{"formula": "BaMnOsO6", "sg": "P312", "xc": "SCAN", "largest spin moment on one atom [μB]": 2.742}
{"formula": "CrB2", "sg": "Cmmm", "case": "UUDD spin arrangement", "xc": "MGGAC", "largest spin moment on one atom [μB]": 2.132, "experiment": "CrB2 (P6/mmm): ordered moment = 0.5 μB (for Cr, in a cycloidal order, by neutron scattering, on a very thin sample)"}
{"formula": "Ca3NiMnO6", "sg": "R-3c", "case": "-3.6% biaxial strain in the (11-20) plane", "xc": "DFT-r2SCAN", "remark": "not the ground state", "largest spin moment on one atom [μB]": 2.715, "energy relative to the unstrained cell [meV/atom]": 29.94, "mean in-plane stress, positive in tension [GPa]": -11.95, "experiment": "unstrained Ca3NiMnO6 (R-3c): ordered moment = 2.2 μB (for Mn, neutron powder diffraction)"}
{"formula": "Ba3IrO6", "sg": "C2/m", "xc": "SCAN", "largest spin moment on one atom [μB]": 0.000}
{"formula": "MoMnO4", "sg": "C2/c", "xc": "SCAN+rVV10", "remark": "not the ground state", "largest spin moment on one atom [μB]": 4.443}
{"formula": "KGdTe2", "sg": "R-3m", "case": "+1% uniaxial strain along [1-100]", "xc": "DFT-HSE06", "largest spin moment on one atom [μB]": 6.884}
{"formula": "KSmO2", "sg": "R-3m", "xc": "DFT-r2SCAN", "remark": "doubtful: the run may have ended in a false, metastable or unconverged electronic or spin state", "largest spin moment on one atom [μB]": 4.841}
{"formula": "MoZrHf2O8", "sg": "P-42m", "xc": "PBE0", "largest spin moment on one atom [μB]": 1.737}
{"formula": "Mg2In3MnS8", "sg": "R-3m", "case": "at 1 GPa", "xc": "DFT-HSE06", "largest spin moment on one atom [μB]": 4.175}
{"formula": "VMgF6", "sg": "C2/m", "case": "C2/m ordered phase, 56% dissimilar pairs", "xc": "DFT-r2SCAN", "largest spin moment on one atom [μB]": 0.839, "energy relative to the C2/m order with 100% unlike pairs [meV/atom]": 80.97}
{"formula": "MnK3Cl5", "sg": "I4/mcm", "case": "ferromagnetic configuration", "xc": "DFT-r2SCAN", "largest spin moment on one atom [μB]": 4.374}
{"formula": "Co4Si", "sg": "I4/m", "case": "spins parallel", "xc": "DFT (LDA)", "largest spin moment on one atom [μB]": 1.071}